First-principles data

antiperovskite Mn3PtN (space group Pm-3m), on the lattice of Mn3CuN
functional: DFT-PBEsol
density of states within about 0.2 eV of the Fermi level: 1.152 states/eV per atom
largest spin moment on one atom: 0.000 μB

Ba2IrNiO6 (space group Fm-3m), under biaxial strain of +1% in the (001) plane
functional: r²SCAN+rVV10
volume: 13.0 Å³/atom

FrTl2NbSeS3 (space group Cm)
functional: DFT-r2SCAN
mean electron mass: 0.74 m_e

AlSiO3 (space group P-31m)
functional: DFT-PBEsol
mean electron mass: 1.06 m_e

HfNb2N (space group P4/nmm), under biaxial strain of +3% in the (001) plane
functional: DFT-PBEsol
lowest optical phonon at the zone centre (negative if imaginary): 76.03 cm⁻¹

ordered CaInI1.5Cl1.5 (space group Cm)
functional: DFT-r2SCAN
density: 3.809 g/cm³
mean distance to the nearest neighbour: 2.951 Å
lattice constant a: 15.12 Å
lattice constant b: 4.405 Å
lattice constant c: 10.43 Å
β of the conventional cell: 90.10 °

AlCo2Ni (space group P4/mmm)
functional: DFT-r2SCAN
computed band gap: 0.00 eV

MnZn12 (space group Im-3)
functional: DFT-PBEsol
remark: without LO-TO splitting
top optical phonon: 243 cm-1

Ga2Al2PBi3 (space group P3m1)
functional: DFT-PBEsol
energy of formation: 0.01 eV/atom

Mo8NbW (space group P-1)
functional: BEEF-vdW
density of states within about 0.2 eV of the Fermi level: 0.561 states/eV per atom

Nb2S (space group P4/nmm), uniaxially strained by +2% along [110]
functional: HSE06+D3(BJ)
remark: without LO-TO splitting
top optical phonon: 344 cm-1

tantalum metal (space group Im-3m), uniaxially strained by +1% along [001]
functional: DFT (LDA)
density of states within about 0.2 eV of the Fermi level: 1.304 states/eV per atom
mean Fermi velocity: 6.240 10⁵ m/s
energy relative to the unstrained cell: 0.909 meV/atom
uniaxial stress, positive in tension: 1.702 GPa
Drude plasma energy (mean over directions): 8.972 eV
Drude plasma energy (in the basal plane): 9.020 eV
measured: unstrained Ta (Im-3m): plasma energy = 6.2 eV, plasma energy = 7.2 eV (295 K, Drude fit)

Ag2TiSeTe2 (space group Cmc21)
functional: BEEF-vdW
energy of formation: -0.37 eV/atom

Hf2Ge (space group I4/mcm), -2% biaxial strain in the (001) plane
functional: DFT-HSE06
density of states within about 0.2 eV of the Fermi level: 0.337 states/eV per atom
mean in-plane stress, positive in tension: -5.505 GPa

Ti2VRh9 (space group P-3m1)
functional: DFT (LDA)
density of states within about 0.4 eV of the Fermi level: 0.821 states/eV per atom

GaAl2P3 (space group P3m1), at 2 GPa
functional: PET-MAD-S 1.6 (machine-learned potential)
mean lattice thermal conductivity at 300 K: 55.10 W/(m K)
lattice thermal conductivity across the c axis at 300 K: 62.22 W/(m K)
lattice thermal conductivity along the c axis at 300 K: 40.85 W/(m K)
mean lattice thermal conductivity at 300 K with a single isotope of each element: 56.54 W/(m K)